Computed values

Cl1 Co1 O4 Re1 (R3m) / r²SCAN / enthalpy of formation: -1.5 eV atom⁻¹
orthorhombic gadolinium orthoferrite / r2SCAN+U / enthalpy of formation: -2.8 eV atom⁻¹ [lab value: formation enthalpy = -1370 kJ/mol (compiled experimental thermochemistry)]
HfTi2Ni9 (P4/mmm) / r²SCAN / enthalpy of formation: -0.5 eV atom⁻¹
Cl2 S7 Te1 (Cm) / r2SCAN+D4 / enthalpy of formation: -0.2 eV atom⁻¹
Fe9 S8 Y2 (C2/m) / r²SCAN / enthalpy of formation: -0.7 eV atom⁻¹
Li2FeSiO4 (lithium iron silicate) (P-42c) / r2SCAN+U / enthalpy of formation: -2.4 eV atom⁻¹
Pd3Cd (I4/mmm), no spin / r²SCAN / enthalpy of formation: -0.3 eV atom⁻¹
Fe6 In1 N2 Pd1 (Fm-3m) / r²SCAN / enthalpy of formation: 0.0 eV atom⁻¹